Computed values

r2SCAN predicts that GePd2Pt in Pnma, No. 62 has a density of 13.15 g/cm³, an energy above competing phases of -2 meV/atom, a cohesive energy of 4.85 eV/atom and a states at Fermi level of 0.17 per eV per atom. r2SCAN predicts that the (11-20) facet of C4Si3Ti in R3m, No. 160 has a surface energy of 2.73 J/m². HSE06 gives Bi2MoO6 in P-42_1m, No. 113 a calculated band gap of 2.76 eV. Experimentally, Bi2MoO6 (orthorhombic gamma (Aurivillius), Pca21) has a band gap of 2.64 eV (powder, UV-visible diffuse reflectance). HSE06 gives As5O12Sc3 in I-43m, No. 217 a calculated band gap of 4.29 eV. r2SCAN gives Ca6CoN6V in R3, No. 146 a shear modulus of 56 GPa and a Young's modulus of 138 GPa. HSE06 gives AgCuSiTe4Zn in I-4, No. 82 a volume of 28.5 Å³ per atom. r2SCAN+rVV10 gives CsGeLi10MgS16Sb3 in P-1, No. 2 a density of 2.64 g/cm³, an energy above competing phases of 34 meV/atom and a cohesive energy of 3.54 eV/atom. r2SCAN+rVV10 gives Cl48GdNaPb6Th8 in P-3, No. 147 a bulk modulus of 19 GPa. r2SCAN gives AsB2P in I-42d, No. 122 a calculated band gap of 1.36 eV. HSE06 gives BaSr4Te5 in C2/m a calculated least direct gap of 2.92 eV, a calculated band gap with spin-orbit coupling of 2.12 eV, a density of 4.83 g/cm³ and an energy above competing phases of 6 meV/atom. r2SCAN predicts that CrTi2O6 in P42/mnm has a density of 4.46 g/cm³, an energy above competing phases of 58 meV/atom and a cohesive energy of 6.21 eV/atom. HSE06 gives La2S5Sb in Aea2, No. 41 a calculated band gap of 2.18 eV. r2SCAN predicts that the (001) facet of FeGeIrRu in P4/nmm, No. 129 has an adsorption energy of F by r2SCAN of -0.27 eV. r2SCAN gives Ti3Al in P63/mmc a shear modulus of 65 GPa and a Young's modulus of 165 GPa. In the lab, it shows a shear modulus of 59 GPa and a Young's modulus of 145 GPa (polycrystal, 298 K, stoichiometric binary). r2SCAN predicts that AgSTl in Pnma, No. 62 has a formation energy of -0.29 eV per atom. Experiment gives it a formation enthalpy of -72.91 kJ/mol (298 K, EMF). RPBE gives the (10-14) facet of N2TiV in R-3m, No. 166 (slab: large) (remark: relaxed again into space group C2/c) an adsorption energy of H by RPBE of 0.26 eV. r2SCAN gives Ba2MoO5 in Pna2_1, No. 33 a net magnetic moment of 0.00 μB per atom. r2SCAN gives HfSn in P213 a formation energy of -0.29 eV per atom. r2SCAN gives Ag7F48MnSiV7 in C2/m, No. 12 a volume of 14.5 Å³ per atom. r2SCAN predicts that the (201) surface of MoGeSi in Pnma has a surface energy of 2.16 J/m². HSE06 predicts that BiCl4Ga in P-4, No. 81 has a calculated least direct gap of 2.46 eV and a calculated band gap with spin-orbit coupling of 0.82 eV. r2SCAN+rVV10 predicts that Cs4Se4Zn in P2_1/m, No. 11 has a formation energy of -1.14 eV per atom. r2SCAN, against HSE06's band edges predicts that a P dopant on a S site in CuGaS4SrZn in P3_1, No. 144 has a defect's donor level, below the conduction-band bottom of 2.60 eV, a defect's acceptor level, above the valence-band top of 1.05 eV, a defect's deepest level, from the nearer band edge of 1.05 eV, a peak energy of the acceptor's emission of 1.56 eV and a defect's classical barrier to capture of 2.36 eV. r2SCAN gives Be2N2Yb in I4/mcm, No. 140 a volume of 10.4 Å³ per atom.